Simulation summary

With LDA, we obtain for a neutral K vacancy (6-fold site) in K2N2O5 (space group P1) (54-atom cell) a total spin magnetic moment of the cell of 1 Bohr magnetons and a largest atomic spin magnetic moment of 0.106 Bohr magnetons. With GGA-PBEsol, we obtain for Sc2BiTe (space group R-3m) a V/N of 25.3 Å3/atom. With r²SCAN, we obtain for gallium on the zinc site in LaPdZn (space group Pnma) (1-in-8 replacement) a lattice parameter a of 7.147 Å, a unit cell dimension b of 4.520 Å, a c-axis lattice parameter of 7.987 Å, an average of the 4 shortest interatomic distances from the doping site of 2.688 Å and a change in average atomic volume of 0.088 %. Calculations on a (110) film of Sr3Pd2Ge4 (about 8 Å thick (on the ordered crystal's own axes), with Cu for the outermost Pd) with optB88-vdW yield a work function of 3.55 eV. Calculations on the (110) surface of eta-Mn3N2 (space group I4/mmm) (7.9 Å film) with SevenNet-0 (machine-learned potential) (remark: not the ground state) yield a surface energy per unit area of 0.80 J/m². With PET-MAD-S 1.6 (machine-learned potential), we obtain for barium on the zirconium site in tetragonal zirconium(IV) oxide (1-in-16 replacement) a substitution energy E_sub of 6.95 eV. With HISS, we obtain for the (110) surface of CaZnIn4 (space group Cmcm) (8.6 Å film) a work function of 3.77 eV. Calculations on gold on the cadmium site (site 1 of 2) in Cd3O4Zn (space group Pmn21) (1-in-12 replacement) with r²SCANh yield a computed largest E_g near the Fermi energy of 0.881 eV, a computed occupied-unoccupied gap of 0.881 eV, a total spin magnetic moment of the cell of 1 Bohr magnetons and a largest atomic spin magnetic moment of 0.317 Bohr magnetons. Experiment gives undoped Cd3O4Zn (alloy, Fm-3m) an optical gap of 2.8 eV. With r²SCAN+D3(BJ)-ATM, we obtain for oxygen on the carbon site in AlCNNb (space group P3m1) (1-in-9 replacement) a substitution energy E_sub of -4.52 eV. Calculations on Ag6Eu2Si6Sr (space group Fmmm) with MACE-MPA-0 (machine-learned potential) yield an isotropic shear modulus μ (Hill approximation) of 37.20 GPa, a Young's modulus (Voigt–Reuss–Hill average) of 95.26 GPa, a highest Gamma-point phonon wavenumber of the calculated cell of 411.7 cm-1, a mixing energy relative to EuAg2Si2 and SrAg2Si2 in the I4/mmm structure of 2.914 meV per atom, a VRH Poisson's ratio of 0.280 and a speed of sound (longitudinal, polycrystalline) of 4.290 km/s. Calculations on phosphorus on the sulfur site (next to 3 Cd and 1 Hg) in Cd3Hg2S7Zn2 (space group R3m) (14.3% P doping) with GGA-PBEsol (remark: doubtful) yield a total spin magnetic moment of the cell of 0.102 Bohr magnetons and a largest atomic spin magnetic moment of 0.050 Bohr magnetons. Calculations on the (10-10) surface of MgY2S3 (space group P-3m1) (9.8 Å film) with HSE (remark: doubtful: it includes the strain energy of another functional's geometry) yield a surface energy per unit area of 1.26 J/m².